{"compound": "zirconium telluride (ZrTe2)", "system": "ultrathin sheet", "method": "DFT-LDA", "electron work function [eV]": 5.12}
{"compound": "monoclinic zinc indium gallium telluride (ZnInGaTe4)", "space_group": "C2", "system": "-1.5% (001) biaxial strain", "method": "r2SCAN meta-GGA", "a-axis length [Å]": 8.628, "b-axis length [Å]": 12.16, "unit-cell edge length c [Å]": 6.040, "D_calc [g/cm^3]": 5.702, "mean nearest-neighbor separation [Å]": 2.661, "distance from indium to the closest atom in its first coordination shell [Å]": 2.797}
{"compound": "tetragonal gallium aluminum tungsten oxide (GaAlWO6)", "space_group": "P-42_1m", "method": "PET-MAD-S 1.6 (machine-learned potential)", "remark": "without LO-TO splitting", "highest optical phonon frequency at Γ [1/cm]": 869}
{"compound": "monoclinic gallium aluminum nitride (Ga5AlN6)", "space_group": "Cm", "system": "-2.4% (001) biaxial strain", "method": "SevenNet-l3i5 (machine-learned potential)", "cell volume per atom [Å³/atom]": 11.2}
{"compound": "trigonal Br1 Cl1 Cu1 Li1", "space_group": "P3m1", "method": "optB88-vdW", "lowest zone-centre optic mode frequency (negative when imaginary) [1/cm]": 24.71}
{"compound": "orthorhombic tantalum oxide (Ta2O5)", "space_group": "Pmmn", "system": "+2% (100) biaxial strain", "experiment": "unstrained Ta2O5 (Pmmm): volume 12.73 Å³/atom (diffraction)", "method": "GGA-PBE", "cell volume per atom [Å³/atom]": 14.5}
{"compound": "monoclinic yttrium gallium aluminum nitride (Y2GaAl3N6)", "space_group": "Cm", "method": "MACE-MPA-0+D3(BJ) (machine-learned potential)", "B0 [GPa]": 151}
{"compound": "hexagonal aluminum niobium carbide (AlNbC2)", "space_group": "P6_3mc", "method": "optB88-vdW", "calculated smallest direct gap [eV]": 0.538}
{"compound": "monoclinic indium gallium aluminum nitride (InGa2Al3N6)", "space_group": "Cm", "system": "+2.4% (010) biaxial strain", "method": "GGA-PBE", "a-axis length [Å]": 12.21, "b-axis length [Å]": 3.180, "unit-cell edge length c [Å]": 7.843, "D_calc [g/cm^3]": 4.734, "mean nearest-neighbor separation [Å]": 1.952, "distance from gallium to the closest atom in its first coordination shell [Å]": 1.963}
{"compound": "tetragonal B12 Pb1 Si1", "space_group": "P4/mmm", "method": "PET-MAD-S 1.6 (machine-learned potential)", "lowest zone-centre optic mode frequency (negative when imaginary) [1/cm]": -228.0}
{"compound": "hexagonal bismuth vanadium selenide (BiVSe4)", "space_group": "P-6m2", "system": "(0001) biaxial strain, ε∥ = +1.5%, ε⊥ = 0", "method": "AM05", "net spin moment [μB/atom]": 0.15}
{"compound": "rhombohedral zirconium tin sulfide (ZrSn3S8)", "space_group": "R-3m", "method": "GGA-PBE", "hole effective mass (harmonic mean over directions) [m₀]": 1.016}
{"compound": "CsCl-type ScAl", "method": "SCAN", "cell volume per atom [Å³/atom]": 19.0}
{"compound": "cubic perovskite SrCoO3", "space_group": "Pm-3m", "system": "+2% (111) biaxial strain", "method": "SevenNet-l3i5 (machine-learned potential)", "total energy per atom referenced to zero strain [meV/atom]": 5.808, "average of the two in-plane principal stresses (tension taken as positive) [GPa]": 3.989}
{"compound": "rhombohedral Ba2 Bi1 O6 Sb1", "space_group": "R-3", "method": "GGA-PBEsol", "lowest zone-centre optic mode frequency (negative when imaginary) [1/cm]": 19.60}
{"compound": "antiperovskite Sc3BPb", "system": "+1.5% shear, axes [110] and [001]", "method": "r2SCAN meta-GGA", "density of states N(E) averaged over approximately EF ± 0.2 eV [states/eV per atom]": 0.214, "total energy per atom referenced to zero strain [meV/atom]": 0.935, "shear stress component [GPa]": 0.979}
{"compound": "trigonal Cd1 S1 Se1 Zn1", "space_group": "P3m1", "system": "+3% (11-20) biaxial strain", "method": "r2SCAN meta-GGA", "cell volume per atom [Å³/atom]": 24.8}
{"compound": "hexagonal cesium potassium cobalt fluoride (Cs2KCo2F9)", "space_group": "P6_3/mmc", "method": "PBE+U", "cell volume per atom [Å³/atom]": 18.1}
{"compound": "rhombohedral thallium yttrium sulfide (TlYS2)", "space_group": "R-3m", "system": "with the lattice vectors of TlBiS2", "method": "RPBE", "electron effective mass [m₀]": 1.10}
{"compound": "monoclinic Al1 Ga1 In1 Lu1 O6", "space_group": "Cm", "system": "[010] axis strained by +2.4%, remaining dimensions unchanged", "method": "PET-OMAD-S (machine-learned potential)", "total energy per atom referenced to zero strain [meV/atom]": 3.310, "stress along the uniaxial loading direction (positive for tension) [GPa]": 3.738}
{"compound": "zinc-blende GaN", "space_group": "F-43m", "experiment": "band gap 3.28 eV", "method": "DFT-LDA", "calculated smallest direct gap [eV]": 1.770}
{"compound": "RuNi4Si10", "space_group": "Immm", "method": "PET-OMat-S (machine-learned potential)", "ΔHf [eV per atom]": -0.37}
{"compound": "Li16Nb2N8O", "space_group": "R-3", "method": "HSE06@PBE", "calculated smallest direct gap [eV]": 4.677}
{"compound": "monoclinic Ni1 P1 S3", "space_group": "C2/m", "system": "+1% strain applied along the [100] axis", "method": "vdW-DF-cx", "remark": "not the ground state; doubtful", "cell volume per atom [Å³/atom]": 17.9}
{"compound": "α-Bi2Pd", "system": "initial structure: P-1", "method": "r2SCAN+rVV10", "remark": "doubtful: it includes the strain energy of another functional's geometry", "E − E(C2/m) [meV/atom]": -0.15}
{"compound": "cubic BaZrO3", "space_group": "Pm-3m", "experiment": "static permittivity 43 (perovskite, 298 K)", "method": "GGA-PBE", "remark": "doubtful", "εs": 65.2}
{"compound": "hexagonal Al2 As3 Cr6 Ga1 Mg1", "space_group": "P-6m2", "system": "-1% (0001) biaxial strain", "method": "PET-OMAD-S (machine-learned potential)", "cell volume per atom [Å³/atom]": 13.5}
{"compound": "trigonal S3 Te1 W2", "space_group": "P3m1", "method": "DFT-LDA", "calculated energy gap [eV]": 0.41}
{"compound": "cubic Gd-La-Pd compound GdLaPd4", "space_group": "F-43m", "system": "+2% (001) biaxial strain", "method": "GGA-PBEsol", "cell volume per atom [Å³/atom]": 19.1}
{"compound": "orthorhombic silver copper oxide (AgCu3O2)", "space_group": "Cmce", "system": "+1% (001) biaxial strain", "method": "DFT-LDA", "remark": "doubtful", "average of the two in-plane principal stresses (tension taken as positive) [GPa]": 0.521}
{"compound": "rhombohedral tantalum tungsten nitride (TaW2N3)", "space_group": "R32", "system": "with the lattice vectors of TaNb2N3", "method": "rSCAN", "density of states N(E) averaged over approximately EF ± 0.2 eV [states/eV per atom]": 0.489}
{"compound": "hexagonal Ge1 Pb1 Pd4", "space_group": "P-6m2", "method": "SevenNet-l3i5 (machine-learned potential)", "Voigt–Reuss–Hill shear modulus [GPa]": 12.64, "Young's modulus (Voigt–Reuss–Hill average) [GPa]": 36.77, "elastic tensor component C11 [GPa]": 165.8, "elastic tensor component C12 [GPa]": 156.0, "elastic tensor component C13 [GPa]": 97.96, "elastic tensor component C33 [GPa]": 182.9}